Simulation summary

With MACE-MPA-0 (machine-learned potential), we obtain for Ba2LaSbO6 (Fm-3m, No. 225) a mean atomic volume of 16.7 Å3/atom.

Calculations on MgSb2 (Pna21, No. 33) with PBEsol yield a hole effective mass m_h* harmonically averaged over directions of 0.593 mₑ, a Hill shear modulus of 11.49 GPa, a Hill-averaged Young's modulus of 30.90 GPa, a ν_VRH of 0.345 and a speed of sound (longitudinal, polycrystalline) of 3.409 km s⁻¹.

Calculations on InAl4As2P3 (R3m, No. 160) with PBEsol yield a min. optical phonon freq. at Γ (imag. as negative) of 46.96 cm⁻¹.

With PBEsol, we obtain for MnCu4In (F-43m, No. 216) (uniaxial [110] strain of +2%) a near-Fermi-level density of states (DOS, window half-width ≈ 0.2 eV) of 0.307 states/eV per atom, a spin polarization ratio near the Fermi energy of 40.17 %, a max. atomic spin moment m_s of 3.949 μB, a strain-induced change in total energy of 2.168 meV atom⁻¹ and a uniaxial stress (tension positive) of 2.635 GPa. In the lab, unstrained MnCu4In (P63mc) shows an ordered moment of 4.5 μB (for Mn, at 22 K, by neutron diffraction).